Calculated properties

DFT (r2SCAN) predicts that the Ta3Mo4 (10-11) surface (R-3m) (11.4 Å thin film) has an electronic DOS in a window of about ±0.2 eV centered on the Fermi energy of 0.721 states/eV per atom. DFT (r2SCAN) gives a neutral Al vacancy defect (site 1 of 3) in GaAlAs2 (P1) (24 atoms per supercell) a calculated largest eigenvalue gap in the neighborhood of the Fermi level of 1.049 eV and a calculated energy gap between occupied and unoccupied states of 0.000 eV. hybrid DFT (HSE06) predicts that the MgNi3 (0001) surface (P6_3/mmc) (8.2 Å thin film) has a calculated VBM–CBM gap of 0.0 eV. DFT (PBEsol) gives K2PuCl6 (C2/m) a volume of 30 Å³/atom. In the lab, it shows a volume of 31.14 Å³/atom (diffraction). DFT (PBEsol) predicts that Ti3Rh3Pt3Cu2Pd (P-1) has a longitudinal acoustic velocity (polycrystalline average) of 5.535 km/s, an isotropic aggregate V_S of 3.001 km/s and a Debye temperature from elastic constants of 415.3 K. DFT (r2SCAN) gives Ru3Ni2Al5 (P2/m) an average distance d_avg from Ni to the 14 nearest atoms of 2.707 Å. PET-OMAD-S+D3(BJ) (machine-learned potential) gives InAlS2Se (Cmc2_1) a lowest zone-centre optic mode frequency (negative when imaginary) of 41.16 cm-1. rMGGAC gives a 2D slab of Ta3WSe8 (Cm) (1L) an electronic DOS in a window of about ±0.2 eV centered on the Fermi energy of 0.421 states/eV per atom. DFT (r2SCAN) predicts that Ba replacing Sr in SrCa2Ga2 (I4/mmm) (sublattice concentration 1/5) has an energy of substitution of 0.0 eV. hybrid DFT (HSE06) gives the SrAu4CuGa2 (10-10) surface (R-3m) (6.3 Å thin film) an electronic DOS in a window of about ±0.2 eV centered on the Fermi energy of 0.325 states/eV per atom. rVV10 predicts that a neutral N interstitial defect in BaLaSb (I4/mmm) (30 atoms per supercell) has an electronic DOS in a window of about ±0.4 eV centered on the Fermi energy of 1.086 states/eV per atom. DFT (PBEsol) predicts that the HfTiAg2 (110) surface (P4mm) (9.4 Å thin film) has a specific surface energy of 1.8 J m-2. DFT (r2SCAN) predicts that a neutral C interstitial in HfZr4C5 (I4/mmm) (50-atom cell, from the pure elements) (remark: doubtful) has a ΔE_f of 3.6 eV. DFT (r2SCAN) predicts that a neutral Cr vacancy defect in PdCr2Te4 (I4_1/amd) (28 atoms per supercell) has an electronic DOS in a window of about ±0.4 eV centered on the Fermi energy of 0.529 states/eV per atom, a degree of spin polarisation around E_F of -4.41 %, a net spin magnetic moment per cell of 18.94 Bohr magnetons and a largest local magnetic moment (spin contribution) of 3.290 Bohr magnetons. DFT (LDA) gives MnFeAl2 (I-4m2) a calculated VBM–CBM gap of 0.0 eV. DFT (r2SCAN) gives the La3Ni4Ga2 (010) surface (C2/m) (8.4 Å thin film) a specific surface energy of 1.2 J m-2.